Compound  Space group  System  Functional  Remark  Result  experimental value
monoclinic In2AlGaS4  C2  -  PBEsol  -  electron effective mass 0.24 electron masses  -
tetragonal RbNiSe2  I-4m2  -  r2SCAN  -  calculated band gap 0.00 eV  -
monoclinic AgLiCdO2  C2/m  -  r2SCAN+D4  doubtful: it includes the strain energy of another functional's geometry  formation energy -1.04 eV per atom  -
tetragonal Mn8B3C  P422  -  r2SCAN  -  density of states within about 0.4 eV of the Fermi level 1.007 states/eV per atom; highest zone-centre vibration of the computed cell 634.6 cm⁻¹  -
tetragonal TiGeAs  I4mm  -  TM  -  density of states within about 0.2 eV of the Fermi level 0.339 states/eV per atom; mean Fermi velocity 6.226 10⁵ m/s  -
tetragonal Ta2Pb  I4/mmm  -3.6% equibiaxial strain in (110)  MS2  -  density of states within about 0.2 eV of the Fermi level 0.390 states/eV per atom; mean Fermi velocity 5.231 10⁵ m/s; energy relative to the unstrained cell 58.80 meV/atom; mean in-plane stress, positive in tension -14.77 GPa  -
rhombohedral Ba2AsCl  R-3m  -  rSCAN  doubtful  hole mass (harmonic mean over directions) 1.489 m_e  -
Pb3CdSeTe3  Amm2  -  HLE16  -  hole mass (harmonic mean over directions) 0.256 m_e  -
L12 Fe3Ga  -  -2% equibiaxial strain in (001)  r2SCAN  without LO-TO splitting  highest zone-center phonon 319 cm⁻¹  -
cubic MgScIrNi  F-43m  -  SOGGA  -  lowest optical phonon at the zone centre (negative if imaginary) 144.7 cm⁻¹  -
orthorhombic Ti4Ru3Cu  Pmmm  -  optB88-vdW  doubtful: it includes the strain energy of another functional's geometry  formation energy -0.57 eV per atom  -
GaSc2In3N6  P3m1  -  DSH  -  calculated smallest direct gap 2.567 eV  -
orthorhombic ZrPtNiZn  Imm2  -  LDA  -  density of states within about 0.4 eV of the Fermi level 0.663 states/eV per atom  -
hexagonal Al4SiC4  P63mc  -  HSE06  without LO-TO splitting  highest zone-center phonon 928 cm⁻¹  -
cubic Hf3TaAs  Pm-3m  -  AM05  -  density of states within about 0.2 eV of the Fermi level 0.709 states/eV per atom  -
monoclinic Ag2SiSe3  P21/c  -  PET-OMat-S (machine-learned potential)  -  lowest optical phonon at the zone centre (negative if imaginary) 20.84 cm⁻¹  -
In2Al5As5Sb2  R3m  -  PBEsol  -  calculated smallest direct gap 0.384 eV  -
hexagonal AlB2  P6/mmm  -  MACE-MPA-0 (machine-learned potential)  without LO-TO splitting  highest zone-center phonon 638 cm⁻¹  highest zone-centre phonon = 980 cm⁻¹ (hexagonal AlB2-type, Raman scattering)
tetragonal RbAlSe2  I4/mcm  -  PBEsol  doubtful  hole mass (harmonic mean over directions) 0.632 m_e  -
tetragonal Na2PbOTe  P4/mmm  -  WC  -  onset of strong absorption (10 per μm) 0.802 eV; reflectance at 589 nm 45.91 %; refractive index at 589 nm 4.236; extinction coefficient at 589 nm 1.977; refractive index at 193 nm 1.371; extinction coefficient at 193 nm 1.569  -
Li2BeSiTe4  I-4  -  r2SCAN  -  electron effective mass 0.62 electron masses  -
tetragonal InAl2N3  I-4m2  +0.5% equibiaxial strain in (001)  r2SCAN  -  volume 12.0 Å³ per atom  -
orthorhombic AuHSe  Aem2  -  GW (G0W0@PBEsol)  -  calculated band gap 1.64 eV  -
trigonal CoPdNi4  P3m1  ε_[11-20] = +1.2%, uniaxial  PBEsol  -  calculated band gap 0.00 eV  -